{"formula": "MoWGe2Si2", "sg": "Cmmm", "xc": "HSE06 hybrid DFT", "density of states within about 0.2 eV of the Fermi energy [states/eV per atom]": 0.058}
{"formula": "Tl3SbS3", "sg": "R3m, #160", "xc": "PET-OMat-S (machine-learned potential)", "cell volume per atom [A^3/atom]": 30.3}
{"formula": "Lu2C3N6", "sg": "R32", "xc": "DFT (PBEsol)", "cell volume per atom [A^3/atom]": 15.0, "measured": "volume 15.16 Å³/atom (293 K, diffraction)"}
{"formula": "AuSnSb", "sg": "P3m1", "case": "at 3 GPa", "xc": "r2SCAN meta-GGA", "minimum optical phonon frequency ω_min at the Γ point (imaginary modes negative) [cm⁻¹]": 97.09}
{"formula": "Ag2CdI4 (silver tetraiodocadmate)", "sg": "I-42m, #121", "xc": "DFT (PBEsol)", "calculated E_g (direct) [eV]": 1.646}
{"formula": "CaZrSi2O7", "sg": "C2, #5", "xc": "DFT (PBEsol)", "minimum optical phonon frequency ω_min at the Γ point (imaginary modes negative) [cm⁻¹]": 82.81, "mean clamped-ion dielectric constant": 3.411, "static refractive index n(0) averaged over directions": 1.847, "measured": "refractive index 1.736 (gittinsite, at 589 nm)"}
{"formula": "HfRhCo4", "sg": "F-43m, #216", "case": "keeping the NbRhCo4 lattice", "xc": "OFR2", "density of states within about 0.2 eV of the Fermi energy [states/eV per atom]": 1.131, "degree of spin polarisation around E_F [%]": -68.18, "largest on-site spin moment [μB]": 1.555}
{"formula": "Ti2BC", "sg": "Amm2, #38", "xc": "HSE06 hybrid DFT", "cell volume per atom [A^3/atom]": 9.7}